Computed values

[r²SCAN] cubic trivanadium silicide, (001) plane strained biaxially by +1%: volume = 12.9 Å³/atom [measured: unstrained V3Si (Pm-3n): volume 13.30 Å³/atom (diffraction)]
[GGA-PBE] LiZnN in F-43m: Poisson's ratio (Hill average) = 0.205, longitudinal speed of sound in a polycrystal = 6.887 km/s, transverse speed of sound in a polycrystal = 4.194 km/s, elastic Debye temperature = 639.8 K
[MACE-MPA-0 (machine-learned potential)] W₂MoSi₆ in C222: lowest optical phonon at the zone centre (negative if imaginary) = 126.7 cm⁻¹
[PET-OMAD-S+D3(BJ) (machine-learned potential)] CsRbBa₂Cl₆ in P4/mmm: lowest optical phonon at the zone centre (negative if imaginary) = -49.93 cm⁻¹
[SevenNet-0 (machine-learned potential)] Co2AgCu in R3m: shear modulus (Hill average) = 34.47 GPa, Young's modulus (Hill average) = 94.35 GPa, elastic constant C11 = 239.0 GPa, elastic constant C12 = 145.9 GPa, elastic constant C13 = 50.60 GPa, elastic constant C33 = 162.8 GPa
[SevenNet-0 (machine-learned potential)] La₂AuGe₃Si₃ in Amm2 (remark: without LO-TO splitting): highest zone-center phonon = 356 cm-1
[MACE-MPA-0 (machine-learned potential)] CuMnP in P-62m (remark: doubtful: it relaxed to a cell whose proportions differ from the given one's by over 8%): elastic constant C44 = 42.88 GPa
[DFT-LDA] PbSnO2 in Cmc21, at 1.5 GPa: hole mass (harmonic mean over directions) = 1.484 m_e
[PBE+U] CuFeGe2O6 in C222: largest spin moment on one atom = 4.190 μB
[r²SCAN] wurtzite SiGe, (10-10) plane strained biaxially by +2.4% (remark: without LO-TO splitting): highest zone-center phonon = 405 cm-1 [measured: Si0.5Ge0.5 (diamond-type random alloy, Fd-3m): highest zone-centre phonon 490 cm⁻¹ (film, 300 K, Raman scattering)]
[PET-OMat-S (machine-learned potential)] ZrPdNi₂Si₄ in Pm, (001) plane strained biaxially by +3%: energy relative to the unstrained cell = 11.09 meV/atom, mean in-plane stress, positive in tension = 3.667 GPa
[GGA-PBE] PdNiGe2 in Pmn21, +0.5% uniaxial strain along [001]: longest distance from Ni to its first shell of neighbours = 2.944 Å, mean transverse strain = -0.174 %